{"formula": "CaIn₂O₄", "sg": "Fd3̄m", "xc": "r2SCAN", "effective mass of electrons [m₀]": 0.32}
{"formula": "TeO₂", "sg": "P2₁/c", "xc": "PBE", "density [g/cc]": 5.20, "formation energy with respect to competing phases [meV atom⁻¹]": -92, "cohesive energy of the solid [eV per atom]": 3.87, "measured": "TeO2 (P41212): cohesive energy 3.57 eV per atom (heats of formation); TeO2 (tetragonal 422, P41212): density 5990 kg/m³, or 5.99 g/cm³"}
{"formula": "Ho₂AlSi₂", "sg": "Immm", "xc": "r2SCAN", "volume per atom [A^3/atom]": 19.9, "measured": "volume 19.78 Å³/atom (diffraction)"}
{"formula": "AgO", "sg": "P4₂/mmc", "case": "metal: Li, role: cathode", "xc": "r2SCAN", "average potential for lithium uptake down to 1.5 V [V]": 2.82, "specific capacity for lithium down to 1.5 V [mAh/g]": 433, "volumetric change when discharged against lithium to a 1.5 V cut-off [%]": 42}
{"formula": "chalcopyrite NaPN₂", "sg": "I4̄2d", "xc": "r2SCAN", "hydrostatic piezoelectric charge coefficient [pC/N]": 0.0, "highest piezoelectric charge constant in shear [pC/N]": 22.6, "max. thickness-shear k² [%]": 10.7}
{"formula": "ThSiI", "sg": "P3̄m1", "xc": "r²SCAN+rVV10", "hyperbolic window width ΔE [eV]": 0.53, "chroma C*": 6, "CIE L*": 64, "a*": 4, "yellowness (b*)": 4, "smallest eigenvalue of the plasma frequency tensor [eV]": 0.38}
{"formula": "Hg₂Sn₃S₈", "sg": "C2/m", "xc": "HSE06", "calculated direct band gap [eV]": 1.63}
{"formula": "SbPSe₃", "sg": "Cc", "xc": "HSE06", "calculated direct band gap [eV]": 1.71}
{"formula": "Ta₂Nb₃", "sg": "I4/mmm", "xc": "r²SCAN, for the best-conducting or the mean polarisation", "lowest plasmon energy (best-conducting or mean polarization) [eV]": 13.64}
{"formula": "CsLiHfZrS5", "sg": "Cm", "xc": "r²SCAN+rVV10", "formation energy per atom [eV per atom]": -1.76}
{"formula": "La₂O₂Se", "sg": "P3̄m1", "xc": "r²SCAN, of the electrons alone, at long wavelengths", "refractive index": 2.272, "birefringence Δn": 0.032}
{"formula": "CaPrNi₂O₆", "sg": "R32", "xc": "r2SCAN", "density [g/cc]": 6.20, "formation energy with respect to competing phases [meV atom⁻¹]": 36, "DOS(E_F) [per eV per atom]": 0.15}
{"formula": "HoPd₅Ge", "sg": "P4/mmm", "xc": "r2SCAN", "density [g/cc]": 10.97, "DOS(E_F) [per eV per atom]": 0.148}
{"formula": "KLiHfSe₃", "sg": "Cmcm", "xc": "r²SCAN, of the electrons alone", "refractive index": 2.523, "birefringence Δn": 0.676}
{"formula": "PbBiO₂Br", "sg": "Amm2", "xc": "r2SCAN", "net magnetic moment μ [μB per atom]": 0.00}
{"formula": "MgNi₂RuB₂", "sg": "P6₂22", "xc": "a learned potential, quasi-harmonic to first order, on a structure that the potential relaxed and DFT didn't", "thermal expansion coefficient along the c axis at 300 K from a machine-learned potential [ppm/K]": 2.5}
{"formula": "ZrBe", "sg": "Cmcm", "xc": "r2SCAN", "volume per atom [A^3/atom]": 16.3}
{"formula": "AgLuTe2", "sg": "P-4n2", "xc": "r2SCAN", "calculated direct band gap [eV]": 0.60}
{"formula": "pyrite-type MgTe₂", "sg": "Pa3̄", "xc": "r²SCAN's bands with HSE06's correction to the gap (with spin-orbit coupling)", "calculated band gap including spin-orbit coupling [eV]": 1.75}
{"formula": "CaSiH₆", "sg": "R3̄m", "case": "temperature: 600, doping: 21", "xc": "scattering in proportion to the density of states in r²SCAN with spin-orbit coupling", "S (p-type, 10²¹ cm⁻³, 600 K, 1/τ ∝ DOS) [uV/K]": 81}
{"formula": "ScTa₃", "sg": "Fm3̄m", "xc": "r2SCAN", "formation energy per atom [eV per atom]": 0.23}
{"formula": "L12 VRh₃", "xc": "r2SCAN", "formation energy per atom [eV per atom]": -0.41}
{"formula": "TiMn", "sg": "Pm3̄m", "xc": "r2SCAN", "remark": "the magnetic order is undecided", "net magnetic moment μ [μB per atom]": 0.47}
{"formula": "InSb2Se4Br", "sg": "C2/m", "xc": "r²SCAN+rVV10", "effective hole mass m_h* along the direction of largest mass [m₀]": 1.99, "separation ΔE between the top valence band and the next lower band at the hole band edge [eV]": 0.39, "smallest vertical gap to the next band up among states near the conduction band edge [eV]": 0.16, "minimum splitting between the top two valence bands near the VBM [eV]": 0.08, "avg. intralayer hole eff. mass [m₀]": 0.64}